Calculated properties

At the PET-MAD-S 1.6 (machine-learned potential) level, Zr4SiCdC2 in P-6m2 shows an average volume per atom of 17 Å³ per atom.
At the r2SCAN+D3(BJ) level, Ga7AlSe5S3 in P3m1 (+0.75% equibiaxial strain in (0001)) shows an average volume per atom of 24 Å³ per atom.
At the PBEsol level, ordered Ga0.5Al0.5As in Cm shows an average volume per atom of 23 Å³ per atom.
According to r²SCAN, Mn2ZrCSi in Cmcm (magnetic ordering: ferromagnetic) has an average volume per atom of 13 Å³ per atom.
At the LDA level, zinc-blende BeTe shows an average volume per atom of 21 Å³ per atom.
In experiments on C51H33Cl3O4S4 (P1), the volume is 11.00 Å³/atom (150 K, diffraction). According to PET-OMat-S+D3(BJ) (machine-learned potential), C51H33Cl3O4S4 in P1 has an average volume per atom of 11 Å³ per atom.
At the PBEsol level, La2Rh3Cd in R-3m shows an average volume per atom of 19 Å³ per atom.
At the r2SCAN+D3(BJ) level, Nb3VS8 in P-6m2 shows an average volume per atom of 19 Å³ per atom.
Experimentally, unstrained AuIn2 (Fm-3m) has a volume of 22.91 Å³/atom (diffraction). At the LDA level, fluorite-type AuIn2 (+1.5% equibiaxial strain in (110)) shows an average volume per atom of 23 Å³ per atom.
At the PBEsol level, Li6PO5Br in F-43m (+1.5% equibiaxial strain in (001)) shows an average volume per atom of 11 Å³ per atom.
At the HSE06 level, La3Au3Bi4 in I-43d (under 1 GPa pressure) shows an average volume per atom of 27 Å³ per atom.
According to PET-OMat-S (machine-learned potential), La2Pt3Ag3 in Amm2 has an average volume per atom of 22 Å³ per atom.